Crystal, Symmetry, Case, Functional, Remark, Result, expt.
PdCo11, "Pmm2, No. 25", at 10 GPa, DFT (PBEsol), -, density of states within about 0.4 eV of the Fermi energy 0.971 states/eV per atom; spin polarisation in the vicinity of the Fermi level -42.70 %; maximum atom-resolved spin moment 1.612 μ_B, -
titanium monosulphide, "P6_3/mmc, No. 194", -, DFT (r2SCAN), -, density of states within about 0.4 eV of the Fermi energy 0.534 states/eV per atom, -
ScMnSi, "P-62m, No. 189", antiferromagnetic order between adjacent (0001) planes, DFT (PBE), -, density of states within about 0.4 eV of the Fermi energy 0.775 states/eV per atom; maximum atom-resolved spin moment 2.182 μ_B; ΔE vs. FM start 89.33 meV per Mn atom, -
WFe, "Cmmm, No. 65", "+2% strain along [001], no Poisson relaxation", revPBE, -, density of states within about 0.4 eV of the Fermi energy 0.734 states/eV per atom; maximum atom-resolved spin moment 2.133 μ_B, -
Ti2TaMoAl12, "P4/mmm, No. 123", -, DFT (LDA), -, density of states within about 0.4 eV of the Fermi energy 0.356 states/eV per atom, -
ZrHfMo4N6, P-3m1, -1% uniaxial strain along [0001], DFT (PBEsol), -, density of states within about 0.4 eV of the Fermi energy 0.346 states/eV per atom; strain energy 2.176 meV atom⁻¹; uniaxial stress σ (positive in tension) -6.560 GPa, -
TiMo2SiC4, "P3m1, No. 156", "P3m1 chemical order, 30% hetero-pairs", DFT (PBEsol), -, density of states within about 0.4 eV of the Fermi energy 0.488 states/eV per atom; configurational energy relative to the ordered P3m1 structure containing 20% unlike pairs 24.19 meV atom⁻¹, -
NiAs, Cmc21, -, DFT (PBE), -, density of states within about 0.4 eV of the Fermi energy 0.582 states/eV per atom, -
Ga4Al4N7As, Pm, -0.8% uniaxial strain along [100], PBE+D3(BJ), -, density of states within about 0.4 eV of the Fermi energy 0.052 states/eV per atom, -
PtSTe, "Cm, No. 8", -, WC, -, density of states within about 0.4 eV of the Fermi energy 0.306 states/eV per atom, -
GaAl2B3N6, "P3m1, No. 156", at 4 GPa, DFT (LDA), -, density of states within about 0.4 eV of the Fermi energy 0.039 states/eV per atom, -
MnFe2Co4Ni5, "Pmmm, No. 47", +1.2% [001] uniaxial strain, DFT (PBEsol), -, density of states within about 0.4 eV of the Fermi energy 1.046 states/eV per atom; spin polarisation in the vicinity of the Fermi level -17.57 %; maximum atom-resolved spin moment 2.696 μ_B; uniaxial stress σ (positive in tension) 1.998 GPa, -
delta-MoN, P63mc, -1.5% uniaxial strain along [0001], DFT (PBE), -, density of states within about 0.4 eV of the Fermi energy 0.389 states/eV per atom, -
Ti3C2Si, P63/mmc, +0.8% biaxial strain in the (0001) plane, DFT (PBEsol), -, density of states within about 0.4 eV of the Fermi energy 0.304 states/eV per atom; strain energy 1.867 meV atom⁻¹; mean in-plane normal stress in the tension-positive convention 3.249 GPa, -
ZrRu2, P63/mmc, at 4.5 GPa, LDA (VWN), -, density of states within about 0.4 eV of the Fermi energy 1.028 states/eV per atom, -
Pt7NiGe4Si4, Pm, -, SCAN, -, density of states within about 0.4 eV of the Fermi energy 0.272 states/eV per atom, -
W2MoReS8, "P-6m2, No. 187", at 1 GPa, rev-vdW-DF2, -, density of states within about 0.4 eV of the Fermi energy 0.295 states/eV per atom, -
Sn4SSe5Te2, P3m1, -, DFT (PBE), -, density of states within about 0.4 eV of the Fermi energy 0.276 states/eV per atom, -
tellurium, "C2/m, No. 12", -, DFT (LDA), -, density of states within about 0.4 eV of the Fermi energy 0.524 states/eV per atom; Voigt–Reuss–Hill shear modulus 10.15 GPa; modulus of elasticity (Hill average) 28.76 GPa; VRH Poisson's ratio 0.417; vL (polycrystal) 3.243 km/s; vt (polycrystal) 1.226 km/s, "Te (A8, P3121): shear modulus = 16.7 GPa; Te (P3121): Young's modulus = 41.2 GPa (291 K); Te (P3221): transverse speed of sound = 1.41 km/s (polycrystal, 98% dense, ultrasonic pulse-echo); Te (hexagonal, P3121): Poisson's ratio = 0.33, longitudinal speed of sound = 2610 m/s (293 K)"
InCuO, "P4_222, No. 93", -, DFT (r2SCAN), -, density of states within about 0.4 eV of the Fermi energy 0.280 states/eV per atom, -
NbW3S7Se, "Pm, No. 6", (001)-plane biaxial strain: +1%, PBE+D3(BJ), "doubtful: the average over energy may be far from the value at the Fermi level itself, and can even change the other way", density of states within about 0.4 eV of the Fermi energy 0.230 states/eV per atom, -
Mo2AgTe4, "Fd-3m, No. 227", in the Cr2AgTe4 lattice, DFT (PBEsol), -, density of states within about 0.4 eV of the Fermi energy 0.738 states/eV per atom; spin polarisation in the vicinity of the Fermi level 19.85 %; maximum atom-resolved spin moment 1.625 μ_B, -
Cu5FeSe6, "P3m1, No. 156", -, DFT (PBEsol), -, density of states within about 0.4 eV of the Fermi energy 0.604 states/eV per atom; spin polarisation in the vicinity of the Fermi level -23.82 %; maximum atom-resolved spin moment 1.603 μ_B, -
nickel digermanide, "Cmce, No. 64", (001)-plane biaxial strain: -1%, DFT (r2SCAN), -, density of states within about 0.4 eV of the Fermi energy 0.346 states/eV per atom; mean in-plane normal stress in the tension-positive convention -2.433 GPa, -
ordered Sn1.25Si0.75C, "Pm, No. 6", in the Ge5Si3C4 lattice, revTPSS, -, density of states within about 0.4 eV of the Fermi energy 0.114 states/eV per atom, -
Si3C, "P3m1, No. 156", -, DFT (LDA), -, density of states within about 0.4 eV of the Fermi energy 0.182 states/eV per atom, -
PtPd, "Fd-3m, No. 227", -, rSCAN, doubtful, density of states within about 0.4 eV of the Fermi energy 1.534 states/eV per atom, -
SnZrNb2S8, P3m1, +0.8% biaxial strain in the (0001) plane, GFN1-xTB (tight binding), doubtful: it relaxed to a cell whose proportions differ from the given one's by over 8%, density of states within about 0.4 eV of the Fermi energy 0.739 states/eV per atom; strain energy 1.035 meV atom⁻¹; mean in-plane normal stress in the tension-positive convention 0.806 GPa, -
SnPbGeSi, "Pmm2, No. 25", "(001)-plane biaxial strain: +3%, cell clamped out of plane", PW91, -, density of states within about 0.4 eV of the Fermi energy 0.121 states/eV per atom, -
ordered Zr0.5Ti0.5SnS4, "P2/m, No. 10", in the ZrTiSn2Se8 lattice, r2SCAN+rVV10, -, density of states within about 0.4 eV of the Fermi energy 0.119 states/eV per atom, -
ZrPtS2Se2, "P-3m1, No. 164", -, r2SCAN+D3(BJ), -, density of states within about 0.4 eV of the Fermi energy 0.107 states/eV per atom, -
TiTa2Co9, "P4/mmm, No. 123", -, LAK, -, density of states within about 0.4 eV of the Fermi energy 0.752 states/eV per atom, -